spin-polarised G₀W₀@r2SCAN (with r2SCAN+U's spin-orbit coupling added) gives B<sub>2</sub>O<sub>4</sub>V in C2/c (start: r²SCAN) a spin–orbit-corrected G₀W₀(r²SCAN) bandgap of 4.61 eV, a conduction band edge spin splitting (r2SCAN+G0W0 with SOC) of 0.00 eV and an energy of the lowest unoccupied d level above the conduction band minimum (G0W0 on r2SCAN, with SOC) of 0.00 eV.

r2SCAN gives BaNiZn<sub>2</sub> in Cmcm a formation energy per atom of -0.21 eV atom⁻¹.

HSE06 gives trirutile Cr<sub>2</sub>O<sub>6</sub>W an atomic volume of 10.3 Å^3/atom. Experimentally, Cr2O6W (P42/mnm) has a volume of 10.28 Å³/atom (diffraction).

r2SCAN gives Ge<sub>3</sub>SiTi<sub>4</sub> in P2<sub>1</sub>/m a shear modulus G of 85 GPa and a Young modulus of 211 GPa.

r2SCAN predicts that Mn2Sn3O8 in P63mc has a stabilization energy of the best altermagnetic state over the best non-altermagnetic state of -1.3 meV per magnetic atom.

r2SCAN+rVV10 gives INiTm in P-3m1 a mass density of 7.66 g/cm3, a formation energy ΔE<sub>cp</sub> relative to the most competing phases of 13 meV per atom and a DOS(E<sub>F</sub>) of 0.60 per eV per atom.

vdW-DF-cx predicts that Bi<sub>2</sub>Po<sub>3</sub> in R-3m has a magnetization M of 0.00 μB per atom.

r2SCAN gives BeSe<sub>2</sub>Zn in I-42d a shear modulus G of 41 GPa and a Young modulus of 104 GPa.